Simulation summary

Q: What does DFT (PBEsol) give for orthorhombic CdHg2Zn2Te5 (Imm2) (under uniaxial strain of +2.25% in the [100] direction, other dimensions fixed) (remark: without LO-TO splitting)?
A: The top zone-centre optical mode is 172 cm-1.

Q: What does DFT (PBE) give for cubic indium nitride (uniaxially strained by +1.5% along [110]) (remark: without LO-TO splitting)?
A: The top zone-centre optical mode is 436 cm-1.
In experiments on InN (F-43m), the highest zone-centre phonon is 457 cm⁻¹ (film, Raman scattering).

Task: estimate the DFT (PBEsol) result for CdHgSe2 (P3m1) (-3% biaxial strain in the (11-20) plane) (remark: without LO-TO splitting).
Answer: top zone-centre optical mode 190 cm-1

Q: What does PET-OMAD-S (machine-learned potential) give for tetragonal TaWC2 (P4/mmm) (remark: without LO-TO splitting)?
A: The top zone-centre optical mode is 614 cm-1.

Q: What does MACE-MPA-0 (machine-learned potential) give for cubic AgZn2Sn (F-43m) (remark: without LO-TO splitting)?
A: The top zone-centre optical mode is 89 cm-1.

Q: What does MACE-MPA-0 (machine-learned potential) give for rhombohedral HgSnCO (R3m) (remark: without LO-TO splitting)?
A: The top zone-centre optical mode is 559 cm-1.

Q: What does PET-OMat-S (machine-learned potential) give for monoclinic IrSTe (Cm) (remark: without LO-TO splitting)?
A: The top zone-centre optical mode is 359 cm-1.

Task: estimate the DFT (PBE) result for trigonal AlBN2 (P3m1) (remark: without LO-TO splitting).
Answer: top zone-centre optical mode 1004 cm-1